First-principles data

| crystal | space group | method | r2SCAN-calculated gap including spin-orbit effects [eV] | experimental value |
|---|---|---|---|---|
| RbSc5Se8 | C2/m | r2SCAN+SOC | 1.26 | - |
| MgWO4 | P2/c | r2SCAN+SOC | 3.36 | band gap = 4.06 eV (wolframite, direct, optical absorption) |
| Cs2SiSeS2 | C2/m | r2SCAN+SOC | 3.17 | - |
| Ca2Ti6O11N2 | Cm | r2SCAN+SOC | 2.07 | - |
| Li2RaSiS4 | I-42m | r2SCAN+SOC | 3.25 | - |
| CsZnPS4 | P21/m | r2SCAN+SOC | 2.66 | - |
| C12H10CuIN6 | P-1 | r2SCAN+SOC | 1.19 | - |
| Zr3PS3 | I4132 | r2SCAN+SOC | 0.10 | - |
| RbTlB2Cl8 | P-3 | r2SCAN+SOC | 4.96 | - |
| Zn(NH3)2(NH2)Br | P21/c | r2SCAN+SOC | 4.18 | - |
| Ba5O4(OH)2 | P-3m1 | r2SCAN+SOC | 2.67 | - |
| C16H10HgN4S4 | C2 | r2SCAN+SOC | 2.71 | - |
| TlGeON | Pca21 | r2SCAN+SOC | 2.84 | - |
| Rb2TiSe2S | P-1 | r2SCAN+SOC | 1.46 | - |
| RbBe2(BO3)F2 | R32 | r2SCAN+SOC | 6.75 | optical gap = 7.75 eV (UV absorption edge) |
| K3CdH5 | I4/mcm | r2SCAN+SOC | 3.95 | - |
| C7H5AlCl2O2 | P-1 | r2SCAN+SOC | 3.38 | - |
| C16H26Cl2N4O4Pt | P-1 | r2SCAN+SOC | 1.96 | - |
| CaSb3F15 | P212121 | r2SCAN+SOC | 4.96 | - |
| plumboselite (Pb3O2(SeO3)) | - | r2SCAN+SOC | 2.81 | - |
| Ge3N4 | I-43d | r2SCAN+SOC | 2.40 | - |
| KLiTlBr3 | P21/m | r2SCAN+SOC | 3.77 | - |
| AgVF6 | C2/m | r2SCAN+SOC | 1.04 | - |
| C8H10N2 | P21/c | r2SCAN+SOC | 6.46 | - |